{"compound": "HfZrVN3", "space_group": "P3m1, No. 156", "system": "-1.6% biaxial strain in the (0001) plane", "method": "DFT (PBEsol)", "remark": "doubtful", "computed energy gap [eV]": 0.00}
{"compound": "germanium monoselenide (GeSe)", "space_group": "Ibam, No. 72", "experiment": "GeSe (orthorhombic, Pnma): band gap 1.16 eV", "method": "SCAN", "computed energy gap [eV]": 0.00}
{"compound": "PtNi3Al4", "space_group": "R3", "system": "on the lattice of PtNi3Si4", "method": "r2SCAN meta-GGA", "computed energy gap [eV]": 0.00}
{"compound": "Ba3P4", "space_group": "Fdd2", "system": "on the lattice of Sr3P4", "method": "DFT (PBE)", "computed energy gap [eV]": 0.21}
{"compound": "aluminium vanadate (AlVO4)", "space_group": "I4_1/a, No. 88", "method": "HSE06 hybrid DFT", "computed energy gap [eV]": 3.35}
{"compound": "AlH3", "space_group": "Pnnm", "system": "+1% uniaxial strain along [100]", "experiment": "unstrained AlH3 (R-3c): optical gap 3.72 eV (powder, UV-vis diffuse reflectance absorption edge)", "method": "RPBE", "computed energy gap [eV]": 3.23}
{"compound": "tetragonal lanthanum dicarbide", "space_group": "I4/mmm, No. 139", "system": "+1.6% uniaxial strain along [001], other dimensions held", "experiment": "unstrained LaC2 (tI6 (CaC2 type), I4/mmm): band gap 0 eV (a metal, no gap)", "method": "DFT (PBEsol)", "computed energy gap [eV]": 0.00}
{"compound": "lithium indium tungstate (LiInW2O8)", "space_group": "P2, No. 3", "method": "PBE+U", "computed energy gap [eV]": 2.78}